Simulation summary

| Crystal | Space group | System | Method | Result | experimental value |
|---|---|---|---|---|---|
| RhSi | P21/c | - | r2SCAN+D4 | volume 13.0 Å³/atom | volume 13.04 Å³/atom (diffraction) |
| tetragonal Pb3O4 | - | r2SCAN-optimized structure | evGW0 | calculated band gap 2.64 eV | band gap 2.25 eV (red lead) |